First-principles data

formula  space group  system  theory  remark  theoretical band gap [eV]  experiment
δ-K3AlF6  -  input cell with Fm-3m symmetry  HSE06  -  8.56  -
VNi  P4/mmm  +1% uniaxial strain along [001]  WC  -  0.00  -
monoclinic KPbCoH6  Cm  -  r2SCANh  -  2.49  -
PbCl2-type CdF2  -  -  BLYP  -  2.91  CdF2 (Fm-3m): band gap = 7.8 eV (an indirect gap, at an unstated temperature)
hexagonal BaPtO3  P6322  -  GW (G0W0 from r2SCAN)  -  3.93  -
tetragonal PdCoIn4  P4/mmm  -  HSE12s+SOC  doubtful: the run may have ended in a false, metastable or unconverged electronic or spin state  0.00  -
trigonal Mn3Hg3S4Te2  P3m1  -  optPBE-vdW  -  0.00  -
monoclinic C10H12N2  Cc  pressure: 1 GPa  non-SCC DFTB+LJ (tight binding)  -  3.80  -
monoclinic Sn3GeSi8  Cm  -  LDA  -  0.00  -
monoclinic Cu2GeS3  -  -1% biaxial strain parallel to (100)  PBEsol  -  0.21  unstrained Cu2GeS3 (Cc): band gap = 1.59 eV (exciton photoluminescence)
monoclinic Sr2CuN2O8  C2/m  -  HSE06  -  2.73  -
cubic CoPSe  P213  -  MGGAC  -  1.39  -
trigonal Ca2PbCl6  P-31m  +1.5% biaxial strain parallel to (0001)  PBEsol+D3(BJ)  -  3.93  -
C2Si3  Imma  at 1.5 GPa  LAK  -  0.00  -
orthorhombic CuAgGa2Se4  Fmm2  -  HSE06  -  0.83  -
rhombohedral PbHfO3  R-3  -  evGW0@r2SCAN  -  4.30  PbHfO3 (perovskite, Pbam): band gap = 3.4 eV (optical measurement)
cubic AuGeSb  F-43m  -  r2SCAN  -  0.00  -
tetragonal NiZnC4N4  P42/mcm  -  HSE06  -  5.32  -
tetragonal Ir4CoAl5  P4/mmm  -  MN15-L  -  0.00  -
monoclinic Ga2B3N5  Cm  -0.75% biaxial strain parallel to (010)  GW (G0W0 from r2SCAN)  -  4.38  -
tetragonal SmSc2O4Cl  P4/mmm  -  HSE06  -  0.00  -
AgAlO2  P63/mmc  +2.4% biaxial strain in the (11-20) plane, other dimensions held  DD-r2SCANH  -  2.96  unstrained AgAlO2 (Pna21): band gap = 2.8 eV (powder)
monoclinic Cs4NiO4  C2/m  -  HSE06  -  1.45  -
orthorhombic Sr4Ag3Sn  Pmm2  -  HSE06  -  0.00  -